First-principles data

With WC, we obtain for L21 AlCo₂Nb (under biaxial strain of +1.6% in the (001) plane, other dimensions fixed) a net magnetization of 0.48 μ_B/atom. As measured, unstrained AlCo2Nb (Fm-3m) has a saturation moment per atom of 0.338 μB (at 4.2 or 5 K).
With optB86b-vdW, we obtain for Ni₂RhSc [P4/mmm] a net magnetization of 0.18 μ_B/atom.
Calculations on FeLiF₆ [R-3] (+1.8% shear deformation between [0001] and [11-20]) with HSE yield a net magnetization of 0.38 μ_B/atom.
With r²SCAN, we obtain for hexagonal iron germanide a net magnetization of 1.10 μ_B/atom. Experimentally, FeGe (cubic B20, P213) has a saturation moment per atom of 0.5 μB.
Calculations on Al₂Fe₃Si [P4/mmm] with LDA+SOC (remark: doubtful: the result may owe much to the strain of another method's geometry) yield a net magnetization of 0.21 μ_B/atom.
With HSE, we obtain for Cu₄WHf [F-43m] a net magnetization of 0.58 μ_B/atom.
Calculations on Ni₉Fe₂V [Immm] with GGA-PBEsol yield a net magnetization of 0.68 μ_B/atom.
Calculations on AlNiCrTi [F-43m] with r²SCAN yield a net magnetization of 1.25 μ_B/atom.
With LDA, we obtain for vanadium diselenide [R3m] (under an applied pressure of 2 GPa) a net magnetization of 0.13 μ_B/atom.
Calculations on IrCr₇ [I4/mmm] with WC (remark: doubtful: the run may have ended in a false, metastable or unconverged electronic or spin state) yield a net magnetization of 0.00 μ_B/atom.
With HSE, we obtain for MoCrLa₂O₈ [C2] (remark: doubtful) a net magnetization of 0.17 μ_B/atom.
With WC, we obtain for Au₂IrCr [P4/mmm] a net magnetization of 0.81 μ_B/atom.
With r2SCAN+SOC, we obtain for CrBaF₆ [R-3m] (under an applied pressure of 12 GPa) a net magnetization of 0.25 μ_B/atom.
Calculations on Cu₄Ti₃ [I4/mmm] with r2SCAN+rVV10 yield a net magnetization of 0.06 μ_B/atom.
Calculations on GaCo [P2₁3] with PBEsol+SOC yield a net magnetization of 0.21 μ_B/atom.
With GGA-PBEsol, we obtain for SrMn2C2 [I4/mmm] (remark: doubtful: it relaxed to a cell whose proportions differ from the given one's by over 8%) a net magnetization of 0.31 μ_B/atom.
Calculations on Mo3Co [Pm-3n] with GGA-PBEsol (remark: doubtful) yield a net magnetization of 0.33 μ_B/atom.
With GGA-PBEsol, we obtain for CoSr₃O₆ [C2/m] (in the Ba₃CoO₆ lattice) a net magnetization of 0.30 μ_B/atom.
With optB86b-vdW, we obtain for IrRu₂CoSc₂ [C2/m] a net magnetization of 0.12 μ_B/atom.
Calculations on InCrBi₂O₆ [R3] with r²SCAN yield a net magnetization of 0.30 μ_B/atom.
With LDA, we obtain for MnTe [P63/mmc] (remark: not the ground state) a net magnetization of 1.70 μ_B/atom.
Calculations on AgPdTi₂ [Fm-3m] (in the Sc₂PdAg lattice) with BEEF-vdW yield a net magnetization of 0.67 μ_B/atom.
Calculations on VK₂Br₃F [Immm] with GGA-PBEsol (remark: not the ground state) yield a net magnetization of 0.43 μ_B/atom.
With GGA-PBEsol, we obtain for PbPd₂Mn [Fm-3m] (in the MnPd₂Sn lattice) a net magnetization of 1.03 μ_B/atom.